Computed values

Formula	Space group	System	Functional	Remark	Result	measured
BiCuTlCl<sub>6</sub>	#5	neutral Cl interstitial, 27-site supercell	r2SCAN	-	largest host-atom relaxation distance 0.820 Å	-
BiInAu<sub>2</sub>Ba	#119	Ga-for-In substitution, 1 in every 5 substituted	HSE06	-	near-Fermi-level density of states (DOS, window half-width ≈ 0.4 eV) 0.402 states/eV per atom	-
A15 SnTa<sub>3</sub>	-	Cr-for-Ta substitution, 1 in every 24 substituted	HSE06	-	substitution energy E<sub>sub</sub> 1.66 eV	-
MoWS<sub>3</sub>Se	#12	ultrathin sheet, N = 2 layers	r2SCAN+rVV10	-	E<sub>vac</sub> − E<sub>VBM</sub> 5.79 eV	-
SnNbSe<sub>4</sub>	#12	ultrathin sheet, N = 2 layers	rev-vdW-DF2	-	near-Fermi-level density of states (DOS, window half-width ≈ 0.2 eV) 0.453 states/eV per atom	-
Al<sub>3</sub>Ga<sub>4</sub>As<sub>7</sub>	#146	neutral As vacancy (next to 1 Al and 3 Ga), relative to the pure elements, supercell of 42 atoms	r2SCAN+SOC	doubtful: it includes the strain energy of another functional's geometry	ΔE<sub>f</sub> 4.01 eV	-
(10-11)-oriented Cd<sub>2</sub>Th surface	#191	8.0-Å-thick slab	mBEEF	-	WF 3.60 eV	-
(001)-oriented Pt<sub>4</sub>Rh<sub>4</sub>W surface	#139	7.8-Å-thick slab	PBEsol	-	near-Fermi-level density of states (DOS, window half-width ≈ 0.2 eV) 1.134 states/eV per atom	-
ZnBeS<sub>2</sub>	-	(11-20)-oriented slab, thickness ≈ 7 Å, indexed as {110} in the underlying cubic cell, O substituted for the outermost S	PBEsol	-	EA 3.44 eV	-
(010)-oriented CuGeO<sub>3</sub> surface	#14	13.5-Å-thick slab	r2SCAN+D3(BJ)	-	calculated energy band gap 0.81 eV	bulk CuGeO3 (Pmma): optical gap 3.5 eV (roughly, at an unstated temperature, from the absorption edge)
SnPd<sub>6</sub>La<sub>2</sub>	#147	neutral La interstitial, relative to the pure elements, supercell of 27 atoms	r2SCAN	-	ΔE<sub>f</sub> 2.42 eV	-
SnSbAs<sub>2</sub>	#160	Pb-for-Sb substitution, 1 in every 7 substituted	optB86b-vdW	-	near-Fermi-level density of states (DOS, window half-width ≈ 0.4 eV) 0.407 states/eV per atom	-